Calculated properties

compound  symmetry  system  theory  remark  result  measured
L21 GaFe2Ti  -  Ga_Ti[0], relative to the pure elements, supercell of 32 atoms  PET-OMat-S (machine-learned potential)  -  formation energy 1.00 eV  -
ReNb2TaS8  Imm2  As_S (site 3 of 4), site fraction 1/16  r²SCAN  -  DOS near EF (about ±0.4 eV) 0.391 states/eV per atom  -
ordered NaBr0.2I0.8  I4/mmm  Te_I (site 2 of 2), site fraction 1/12  BLYP  doubtful: it includes the strain energy of another functional's geometry  substitutional energy 2.22 eV  -
Al2Mg3GeO8  Cm  -  RS-DDH  -  calculated max. energy gap near EF 6.064 eV; calculated HOMO-LUMO energy gap ΔEHL 6.064 eV  -
Sn2In3PdCa3  P-62m  -  SevenNet-l3i5 (machine-learned potential)  -  Voigt–Reuss–Hill shear modulus 14.91 GPa; Hill-averaged Young's modulus 40.07 GPa; C11 57.62 GPa; C12 33.75 GPa; C13 33.49 GPa; C33 70.03 GPa  -
Ti2MoAl5  P4/mmm  Zr substituting for Ti (site 2 of 2), 1 in 8  LDA  -  DOS near EF (about ±0.4 eV) 0.744 states/eV per atom  -
Ra2ScSbO6  Fm-3m  Mg substituting for Sc, 1 in 4  r²SCAN  -  substitutional energy 4.86 eV  -
Ni4Mg2C (001) surface  I4_1/amd  16.8 Å thick layer  BLYP  doubtful: it includes the strain energy of another functional's geometry  surface energy 1.10 J m-2  -
Zn4AuHf  P6/mmm  -  r²SCAN  -  mean atomic volume 15.8 A^3/atom  -
LaTiSi  P4/nmm  -  PET-OMAD-S (machine-learned potential)  -  mean atomic volume 22.1 A^3/atom  -
Sn3ZrSSe7  P1  S_Se[0] (site 1 of 7), periodic cell with 24 atoms  HSE06+D3(BJ)  -  calculated max. energy gap near EF 0.511 eV; calculated HOMO-LUMO energy gap ΔEHL 0.511 eV  -
InNiY2  -  thin film exposing the (110) face, film thickness ~7 Å, plane indexed on the ordered lattice  PBEsol  -  DOS near EF (about ±0.2 eV) 0.857 states/eV per atom  -
RaN2 (010) surface  C2/c  8.9 Å thick layer  r²SCAN  -  work function Φ 1.41 eV  -
ScZn2  P63/mmc  (10-10) surface, 13.5 Å film  r²SCAN+rVV10  -  DOS near EF (about ±0.2 eV) 0.780 states/eV per atom  -
Hg2AgCu3Si2Se4Te4  C2  -  MACE-MPA-0+D3(BJ) (machine-learned potential)  -  bulk modulus K 52 GPa  -
SnHf2S5Se  -  v_Hf[0] (next to 6 S) in a sheet, periodic cell with 27 atoms  PBEsol  doubtful  VBM depth below vacuum 6.11 eV  -
Hf4Y2C3N3  P2/m  -  HSE06  -  calculated band gap 0.00 eV  -
AlSrSiH (11-20) surface  P3m1  8.4 Å thick layer  PBEsol  -  electron affinity 3.58 eV  -
FeHfBa2O6  Fm-3m  v_O[0], periodic cell with 30 atoms  r²SCAN+rVV10  -  DOS near EF (about ±0.4 eV) 0.110 states/eV per atom; spin polarisation of the electronic states near the Fermi level 99.29 %; total magnetization of the cell 14 Bohr magnetons; maximum atom-resolved spin moment 3.877 Bohr magnetons  -
AlAgCu3Ti  Amm2  -  RPA@r²SCAN  -  mixing enthalpy with respect to Cmmm TiCu4Al and Cmmm TiAg4Al 41.85 meV per atom  -
Cr2Ti2CN3  R-3m  v_Cr[0], periodic cell with 32 atoms  PBEsol  doubtful  DOS near EF (about ±0.4 eV) 0.600 states/eV per atom; spin polarisation of the electronic states near the Fermi level 9.99 %; total magnetization of the cell 1.517 Bohr magnetons; maximum atom-resolved spin moment 1.322 Bohr magnetons  -
YPd2Sn  Fm-3m  (110) surface, 7.1 Å film  PBEsol  -  surface energy 1.13 J m-2  -
MgHf4Zn  P4/mmm  (110) surface, 8.9 Å film  PBEsol  -  work function Φ 3.96 eV  -
Na2CdSnCl6  R3  neutral Cd-on-Na antisite (site 2 of 2), 30-atom cell  r²SCAN  -  mean outward NN displacement Δr around the defect -0.200 angstrom; maximum displacement of a host atom from its unrelaxed position 0.502 angstrom  -
AgSbS2  P2/c  -  HSE06  -  calculated Eg (direct) 1.410 eV  AgSbS2 (miargyrite, monoclinic, Cc): band gap 1.72 eV (powder, diffuse reflectance spectroscopy)
Rb2Mn3S4  C2/m  neutral Rb interstitial, 36-atom cell, from the pure elements  PBEsol  not the ground state  formation energy 0.84 eV  -
Mg2Zn3Se5  I-4m2  (100) surface, 4.1 Å film  WC  -  VBM depth below vacuum 6.06 eV  -
Ga2Mg  P6_3/mmc  -  optB86b-vdW  doubtful: it includes the strain energy of another functional's geometry  E_f -0.14 eV per atom  Ga2Mg (phase not stated): formation enthalpy -0.09575 eV/atom (derived from measured fusion and liquid mixing enthalpies, fusion and mixing calorimetry)
W5Mo3  P4/mmm  (110) surface, 4.4 Å film  HSE06  -  calculated band gap 0.00 eV  -
NiFeSe4  C2/m  Co_Ni, site fraction 1/6  r²SCAN  -  DOS near EF (about ±0.4 eV) 0.514 states/eV per atom; spin polarisation of the electronic states near the Fermi level -13.30 %; total magnetization of the cell 13.05 Bohr magnetons; maximum atom-resolved spin moment 2.453 Bohr magnetons  -
AgMo6  Fmmm  -  r²SCAN+SOC  doubtful: it includes the strain energy of another functional's geometry  E_f 0.15 eV per atom  -
ordered Hg0.8Zn0.2Se0.4Te0.6  Imm2  Se_i[0], relative to the pure elements, supercell of 30 atoms  MS0  doubtful: it includes the strain energy of another functional's geometry  formation energy 0.96 eV  -